ZnGeTeO6 (P312) was studied in r2SCAN meta-GGA, where its volume equals 10.8 Å³/atom.
LiYPb (Pnma) was studied in r2SCAN meta-GGA, where its volume equals 23.9 Å³/atom.
Within r2SCAN+rVV10, Ag2ZnTiS4 (I-4) is found to have a volume of 21.5 Å³/atom.
As measured, KCu3S2 (C2/m) has a volume of 18.23 Å³/atom (diffraction). Within r2SCAN+rVV10, KCu3S2 (P-3m1) is found to have a volume of 22.3 Å³/atom.
alpha-LiSiON was studied in r2SCAN+D4, where its volume equals 9.7 Å³/atom.
Sr19V12O49 (P3) (no spin) was studied in r2SCAN meta-GGA, where its volume equals 16.4 Å³/atom.
NaCdSb (Pnma) was studied in r2SCAN meta-GGA, where its volume equals 26.9 Å³/atom.
Within r2SCAN meta-GGA, Ag2SiAs2 (I-42d) is found to have a volume of 20.6 Å³/atom.
When SiCl2 (C2/c) is measured, the volume is 30.35 Å³/atom (293 K, diffraction). SiCl2 (Pnma) was studied in optB86b-vdW, where its volume equals 28.4 Å³/atom.
In the lab, Ba2Mg(BO3)2 (R-3m) shows a volume of 12.38 Å³/atom (diffraction). Within r2SCAN meta-GGA, Ba2Mg(BO3)2 (R-3m) is found to have a volume of 12.4 Å³/atom.
KLa2CuTeS3 (Cmcm) was studied in r2SCAN meta-GGA, where its volume equals 27.9 Å³/atom.
When AlPS4 (P222) is measured, the volume is 23.99 Å³/atom (diffraction). AlPS4 (I222) was studied in r2SCAN+rVV10, where its volume equals 24.4 Å³/atom.
Na3TaO4 (C2/m) was studied in r2SCAN meta-GGA, where its volume equals 12.1 Å³/atom.
HgPt4S5 (P2/c) was studied in r2SCAN+rVV10, where its volume equals 19.1 Å³/atom.
Within vdW-DF3-opt2, Hg2HPO4 (C2) is found to have a volume of 15.4 Å³/atom.
LiNiF4 (Cmmm) was studied in r2SCAN meta-GGA, where its volume equals 10.0 Å³/atom.